Simulation summary

Crystal	Space group	System	Functional	Remark	Highest zone-center phonon frequency [cm⁻¹]	measured
YLu3Zr2P6	Amm2	-	r2SCAN	without LO-TO splitting	344	-
tetragonal Ga$_2$AlBN$_4$	No. 111	+1.5% isotropic strain within the (001) plane	PBEsol	without LO-TO splitting	739	-
cubic NiCuTe	No. 216	-3% biaxial strain parallel to (001), zero out-of-plane strain	PBEsol	without LO-TO splitting	260	-
Ti3ZnN	P63/mmc	-	PBEsol	without LO-TO splitting	823	-
cubic MgZnGa	No. 216	-	PBEsol	without LO-TO splitting	238	-
Ga3AlN2Sb2	Cmm2	-	HSE06	without LO-TO splitting	675	-
zinc-blende AlN	-	at 3 GPa	PBEsol	without LO-TO splitting	665	AlN (F-43m): highest zone-centre phonon = 646 cm⁻¹ (film, infrared spectroscopic ellipsometry)
orthorhombic Sc$_3$InBN$_5$	No. 44	-	r2SCAN	without LO-TO splitting	688	-
tetragonal CaGeN	No. 129	+3% [001] uniaxial strain, lateral dimensions fixed	HISS	without LO-TO splitting	745	-
rhombohedral CsRhF$_6$	No. 148	-	PBEsol	without LO-TO splitting	631	-
triclinic MnAl$_2$S$_2$Se$_2$	No. 1	-	PBEsol	without LO-TO splitting	419	-
rhombohedral Pb$_4$SSe$_2$Te	No. 160	at 3 GPa	PET-OMAD-S (machine-learned potential)	without LO-TO splitting	200	-
monoclinic In$_2$BiSbSe$_4$	No. 10	-	PBEsol	without LO-TO splitting	136	-
EuSb2O4I	P4/mmm	-	r2SCAN	without LO-TO splitting	472	-
AlInGa2N2As2	Pm	+3% biaxial strain in the (001) plane	PET-OMat-S (machine-learned potential)	without LO-TO splitting	515	-
InGa3N4	R3m	+0.75% shear strain between [1-100] and [11-20]	GFN1-xTB (tight binding)	without LO-TO splitting	510	-
orthorhombic TiIr	No. 65	-0.75% isotropic strain within the (001) plane	PBEsol	without LO-TO splitting	313	-
HfZr2Au	P4/mmm	-	BEEF-vdW	without LO-TO splitting	172	-
Zr3Mg2	R-3m	-	r2SCAN	without LO-TO splitting	298	-
ZrNiCuAl	P-3m1	-	HSE06	without LO-TO splitting	333	-
InTe	R3m	-4.5% biaxial strain in the (0001) plane	rev-vdW-DF2	without LO-TO splitting	208	-
Hf2SnC	R3m	-	PET-OMAD-S (machine-learned potential)	without LO-TO splitting	584	-
rhombohedral Hg$_4$Zn$_3$Se$_2$Te$_5$	No. 160	+0.8% isotropic strain within the (11$\bar{2}$0) plane	PET-OMAD-S (machine-learned potential)	without LO-TO splitting	209	-
Ga2NAs	P3m1	-	N12	without LO-TO splitting	612	-
rhombohedral FrFeF$_6$	No. 166	-	r2SCAN	without LO-TO splitting	681	-
monoclinic ordered Zr$_{0.5}$Ti$_{0.5}$Se$_2$	No. 10	-	LDA	without LO-TO splitting	289	-
monoclinic SnSH$_2$	No. 8	-	rVV10	without LO-TO splitting	4237	-
cubic Ba$_4$Zr$_3$PbO$_{12}$	No. 229	+0.8% axial strain in the [111] direction	r2SCAN	without LO-TO splitting	756	-
trigonal CaSn$_2$Te$_3$	No. 164	-	PBEsol	without LO-TO splitting	185	-
orthorhombic Rh$_2$Zr$_3$Cd	No. 69	fixed Rh$_2$CdIn$_3$ cell	PBEsol	without LO-TO splitting	242	-
CaAlGa3O7	P1	+1% uniaxial strain along [010]	r2SCAN	without LO-TO splitting	878	-
tetragonal Sn$_2$ClF$_5$	No. 107	-	SevenNet-0 (machine-learned potential)	without LO-TO splitting	531	-